Simulation summary

At the DFT-r2SCAN level, Ni10AlGaAs2 (I4/mmm) shows a density of states within about 0.4 eV of the Fermi energy of 0.396 states/eV per atom and an excess enthalpy over a mechanical mixture of P4/mmm Ni₅GaAs and P4/mmm Ni₅AlAs of 0.880 meV per atom.
At the DFT-PBEsol level, TaVWSi₆(010) (Fmm2) (4.0 Å slab) shows a density of states within about 0.2 eV of the Fermi energy of 1.051 states/eV per atom.
According to DFT-PBEsol, Zr₃NbGa₂C₂(112̄0) (P3m1) (4.9 Å slab) has a density of states within about 0.2 eV of the Fermi energy of 0.692 states/eV per atom.
According to PBEsol+D3(BJ), the (110) surface of MgZnTe2 (I-42d) (6.7 Å film) (remark: doubtful: it includes the strain energy of another functional's geometry) has a surface formation energy of 0.62 J m-2.
At the DFT (LDA) level, SrPtIn(101̄0) (P6̄2m) (6.6 Å slab) shows a WF of 2.29 eV.
According to PET-OMat-S (machine-learned potential), Sc₄PdNi₂Zn(101̄0) (R3̄m) (6.5 Å slab) has a surface formation energy of 1.31 J m-2.
At the SevenNet-0 (machine-learned potential) level, epsilon1-Cu₃Ge shows an atomic volume of 12.8 Å^3/atom.
At the DFT-r2SCAN level, Co₂Pd₂Ni(110) (I4mm) (3.7 Å slab) shows a WF of 4.77 eV.
According to PBEsol+DMFT, the point defect Cu(Ti) in Heusler TiCo₂Al (12.5% Cu-doped) has a highest long-lived on-site d-electron moment in the paramagnetic (PM) phase of 0.317 Bohr magnetons and a highest instantaneous on-site magnetic moment of the d electrons of 1.584 Bohr magnetons.
According to DFT-HSE06, NbCo₂Ga (Fm3̄m) has a total magnetic moment per atom of 0.53 Bohr magnetons per atom. Experiment gives it a saturation moment per atom of 0.3475 μB.
At the DFT-r2SCAN level, As substituting for Be in BeTe (F-43m) (1 in 27) (remark: doubtful) shows a net magnetic moment of the simulation cell (spin only) of 0.500 Bohr magnetons and a maximum local spin moment of 0.160 Bohr magnetons.
At the DFT (LDA) level, the (110) surface of BeZnS2 (I-42d) (7.2 Å film) shows a theoretical Eg (direct) of 3.315 eV.
At the r2SCAN+D3(BJ) level, Si substituting for C in Ta2CSeTe (P3m1) (1 in 7) shows an a-axis length of 3.411 Å, a cell length c of 9.332 Å, a ⟨dNN⟩ (dopant site, 6-fold coordination) of 2.475 Å and a ΔV/V (per-atom volumes) of 2.836 %.
At the B1WC level, In₂Al₅As₆Sb (Cm) shows a theoretical maximum bandgap in the neighbourhood of the Fermi energy of 0.485 eV and a theoretical HOMO-LUMO energy gap ΔEHL of 0.485 eV.
According to DFT-HSE06, the point defect Ag(Y) in scheelite-type YVO₄ (I4₁/a) (site fraction 1/4) has an a-axis length of 5.011 Å, a cell length c of 11.27 Å, a ⟨dNN⟩ (dopant site, 8-fold coordination) of 2.420 Å and a ΔV/V (per-atom volumes) of 0.353 %.
At the r2SCAN+D3(BJ)-ATM+SOC level, Mg₂HgZnS₄(100) (I4̄2m) (5.7 Å slab) (remark: doubtful: it includes the strain energy of another functional's geometry) shows a surface formation energy of 1.09 J m-2.